intermetallic Mg2Au4Zn3 (space group C2/m) | DFT (r2SCAN) | unscreened plasma energy of free electrons: 7.61 eV | least unscreened plasma energy over polarisations: 7.37 eV | plasmonic quality −ε1/ε2 at 633 nm: 1.5 | sunlight absorbed by an opaque piece: 19 % | daylight through a 10 nm film: 24 % | width of hyperbolic range: 0.00 eV
intermetallic Hf5Ru6Al (space group Immm), Ru-99 Mossbauer data | DFT (r2SCAN) | mean isomer shift against Ru metal: -0.17 mm/s
OP3Sr6 (space group Cmc21) | r2SCAN+rVV10 | net magnetic moment: 0.08 μB per atom
strontium manganese scandium oxide (Sr3Mn2ScO9) (space group P-3m1) | r2SCAN+U | mean Bader charge (Sr): 1.63 e | mean Bader charge (Mn): 2.02 e | mean Bader charge (Sc): 2.06 e | mean Bader charge (O): -1.22 e
sodium cerium osmium hydride (NaCeOsH6) (space group F-43m) | DFT (r2SCAN) | electrons per atom (filled shells, H 1s): 1.2 | band centre from the valence band top (filled shells, H 1s): -4.68 eV
C18H48Ge4Si (space group R3) | r2SCAN+rVV10 | mean electron effective mass: 0.91 electron masses
C22H12N4 (space group P-1) | r2SCAN+rVV10 | volume: 10.3 Å³ per atom [experiment: volume 10.80 Å³/atom (100 K, diffraction)]
Fr2K5O2Br3 (space group I4/mmm) | r2SCAN+rVV10 | energy above hull: 0.0 meV/atom | density: 3.96 g/cm³ | formation energy with spin-orbit coupling: -1.608 eV/atom
calcium lanthanum selenide (CaLa3Se4) (space group Pm-3m) | r2SCAN+rVV10 | electrons per atom (filled shells, La 5d): 2.2 | electrons per atom (filled shells, La 4f): 0.2 | band centre from the Fermi level (filled shells, La 4f): -2.49 eV | electrons per atom (filled shells, Se 4p): 4.6 | band centre from the Fermi level (filled shells, Se 4p): -4.50 eV
lanthanum rhodium germanide (LaRhGe) (space group P21/c) | DFT (r2SCAN) | reflectance (450 nm): 50 % | reflectance (550 nm): 51 % | reflectance (633 nm): 51 % | reflectance (650 nm): 51 %
lanthanum palladium iridium oxide (LaPdIrO6) (space group P-31c) | DFT (r2SCAN) | bulk modulus: 147 GPa
molybdenum sulfide (Mo3S4) (space group R-3) | DFT (r2SCAN) | field gradient Vzz (Mo): -2.61 ×10²¹ V/m² | field gradient's asymmetry (Mo): 0.71 | quadrupole coupling size (Mo): 1.39 MHz | highest NQR line (Mo): 0.386 MHz
intermetallic Ba3CaMg (space group Pm-3m) | DFT (r2SCAN) | net magnetic moment: 0.07 μB per atom
cesium silver cadmium chloride (Cs3Ag2CdCl9) (space group P-3m1) | r2SCAN+rVV10 | absorption of a small sphere in water (400 to 700 nm): 5.2 μm²/μm³ | absorption of a small sphere in water (700 to 1350 nm): 31 μm²/μm³
lanthanum copper selenide (LaCuSe2) (space group P21/c) | hybrid DFT (HSE06) | calculated least direct gap: 1.72 eV | calculated band gap with spin-orbit coupling: 1.69 eV
CaZnO2 (space group P3121) | DFT (r2SCAN) | mean electron effective mass: 0.41 electron masses
intermetallic RhPd5Pt6 (space group Immm) | DFT (r2SCAN) | plasma frequency: 5.60 eV | rms Fermi velocity: 3.64 ×10⁵ m/s | resistivity times mean free path: 7.10 ×10⁻¹⁶ Ω m² | lowest plasma frequency: 5.37 eV | highest plasma frequency: 5.87 eV | resistivity times mean free path along best axis: 6.65 ×10⁻¹⁶ Ω m²
Nb4C2BiS (space group P-6m2) | DFT (r2SCAN) | field gradient Vzz (S): 2.41 ×10²¹ V/m² | field gradient's asymmetry (S): 0.00 | quadrupole coupling size (S): 4.05 MHz | highest NQR line (S): 2.03 MHz
N3PTi4 (space group P63/mmc) | DFT (r2SCAN) | unscreened plasma energy of free electrons: 3.05 eV | least unscreened plasma energy over polarisations: 2.89 eV | lowest plasmon: 16.05 eV | plasmonic quality −ε1/ε2 at 633 nm: 1.0 | sunlight absorbed by an opaque piece: 34 % | daylight through a 10 nm film: 33 %
LaRhAu2 (space group C2/c) | DFT (r2SCAN) (remark: elastically unstable) | elastic constant (C46): 30.8 GPa
intermetallic V5Re4 (space group I4/mmm) | DFT (r2SCAN) | mean Bader charge (V): 0.74 e | mean Bader charge (Re): -0.92 e
intermetallic VRu2Ir (space group P1) | DFT (r2SCAN) | formation energy: -0.28 eV per atom
intermetallic La6PdAu (space group I4/mmm) | DFT (r2SCAN) | reflectance (450 nm): 65 % | reflectance (550 nm): 69 % | reflectance (633 nm): 73 % | reflectance (650 nm): 73 %
cubic BiRb3 (space group Fm-3m) | r2SCAN+rVV10 | distance to the next valence band: 0.00 eV
intermetallic Sr2AuIn2 (space group C2/m) | DFT (r2SCAN) | width of hyperbolic range: 0.00 eV | mean interband ε2 from 800 to 2500 nm: 29
cesium sodium fluoride (CsNaF3) (space group C2/m) | hybrid DFT (HSE06) | calculated least direct gap: 2.64 eV | calculated band gap with spin-orbit coupling: 2.58 eV
LaSc2Ir2 (space group I4/mmm), 193Ir Mössbauer spectrum | DFT (r2SCAN) | isomer shift against Ir metal (Ir): 2.53 mm/s
intermetallic Fe2Rh5Pt5 (space group C2/m) | DFT (r2SCAN) | sizes of spin moments (with spin-orbit coupling, Fe): 3.44 μB
V8Al4C3N (space group P-3m1) | DFT (r2SCAN) | states at the Fermi level per eV per atom of its element (V 3d): 1.06 | states at the Fermi level per eV per atom of its element (Al 3p): 0.089 | states at the Fermi level per eV per atom of its element (C 2p): 0.043 | states at the Fermi level per eV per atom of its element (N 2p): 0.059
Ba2CrO5 (space group C2/m) | DFT (r2SCAN) (remark: elastically unstable) | elastic constant (C46): -1.4 GPa
intermetallic Co2ZnGa5 (space group P42/m) | DFT (r2SCAN) | site moments (Co): 0.45 μB
lanthanum titanium vanadium oxide (La2TiVO6) (space group P21/c) | r2SCAN+U | field gradient Vzz (La): -10.9 ×10²¹ V/m² | field gradient's asymmetry (La): 0.41 | quadrupole coupling size (La): 54.4 MHz | highest NQR line (La): 11.4 MHz | field gradient Vzz (Ti): -0.57 ×10²¹ V/m² | field gradient's asymmetry (Ti): 0.71